Calculated properties

Formula, Space group, observed, Theory, Volume [Å³ per atom]
cubic BaF2, -, volume 19.86 Å³/atom (diffraction), r2SCAN+D3(BJ), 19.6
Bi4YIn3O12, "P1, #1", -, r2SCAN, 14.5